* 2H-ScCuO2 (space group P63/mmc), -2% uniaxial strain along [1-100]: HLE17 calculated smallest direct gap 2.989 eV; vs observed: unstrained ScCuO2 (3-layer polytype, R-3m): optical gap 3.88 eV (powder, UV-vis absorption spectra)
* Ta₄W (space group R-3m, rhombohedral): AM05 density of states within about 0.2 eV of the Fermi level 1.087 states/eV per atom
* Ag2O3 (space group Fdd2): r²SCAN (remark: doubtful: two programs disagree under PBEsol) formation energy 0.0 eV per atom; vs observed: formation enthalpy 33.9 kJ/mol (298 K)
* CrPd₂Ni₃P₃ (space group Amm2, orthorhombic): SevenNet-l3i5 (machine-learned potential) bulk modulus 196 GPa
* RbVTe₃ (space group C222₁, orthorhombic): TM volume 31 Å³ per atom
* TaMo₃ (space group Fm-3m, cubic): r²SCAN density 12.08 g/cm³, mean distance to the nearest neighbour 2.756 Å, lattice constant a 6.364 Å, mean distance from the Ta site to its 8 nearest neighbours 2.756 Å
* CsRbBi₂F₈ (space group C2, monoclinic): SevenNet-l3i5+D3(BJ) (machine-learned potential) bulk modulus 32 GPa
* Ca4SeTe3 (space group Cmmm), -3% uniaxial strain along [010]: r²SCAN static dielectric constant 12
* Tl₂HSBr (space group P2₁/m, monoclinic), -1% [100] uniaxial strain: RS-DDH calculated smallest direct gap 2.747 eV
* YAgO₂ (space group C2/m, monoclinic): r²SCAN formation energy -2.5 eV per atom
* CoV (space group Pm-3m, cubic): HSEsol (remark: without LO-TO splitting) highest zone-center phonon 263 cm⁻¹
* Pb₄CdS₃Se₂ (space group I4mm, tetragonal): r²SCAN hole mass (harmonic mean over directions) 0.247 m_e
* InAl₃N₂As₂ (space group P3m1, trigonal), ε_biax = -1% in the (11-20) plane: PBEsol strain normal to the (11-20) plane 1.000 %
* Sr2Ca2AsS2Cl (space group Imm2): WC volume 26 Å³ per atom
* MoV₂S₆ (space group R-3, rhombohedral): r2SCAN+rVV10 formation energy -1.0 eV per atom
* MoGeSi (space group F222, orthorhombic): HISS calculated band gap 0.0 eV
* ZrPt₂Cu (space group I4/mmm, tetragonal), in the TiPt₂Cu lattice: TM density of states within about 0.2 eV of the Fermi level 0.354 states/eV per atom, mean Fermi velocity 5.954 10⁵ m/s
* Rb₂NaRhH₆ (space group P-3m1, trigonal): rev-vdW-DF2 volume 18 Å³ per atom
* CaAuRuSi₂ (space group I-4m2, tetragonal): HISS elastic constant C33 244.6 GPa, elastic constant C44 88.18 GPa, Poisson's ratio (Hill average) 0.229, longitudinal speed of sound in a polycrystal 5.816 km/s, transverse speed of sound in a polycrystal 3.450 km/s, elastic Debye temperature 442.4 K
* Ta₂Co (space group I4/mcm, tetragonal), ε_biax = +2% in the (110) plane: HSE06 energy relative to the unstrained cell 8.145 meV/atom, mean in-plane stress, positive in tension 4.375 GPa
* Ti₃TaMoAl (space group I4/mmm, tetragonal): r2SCAN+rVV10 volume 16 Å³ per atom
* SrGe₂Br₅Cl (space group Cm, monoclinic): PBEsol lowest optical phonon at the zone centre (negative if imaginary) -58.99 cm⁻¹, mean electronic relative permittivity 4.282, long-wavelength refractive index (mean over directions) 2.069
* Ga₄PNSb₂ (space group Pmm2, orthorhombic): PBEsol volume 21 Å³ per atom
* MgRh₃B (space group Pm-3m, cubic): HSE06 calculated band gap 0.0 eV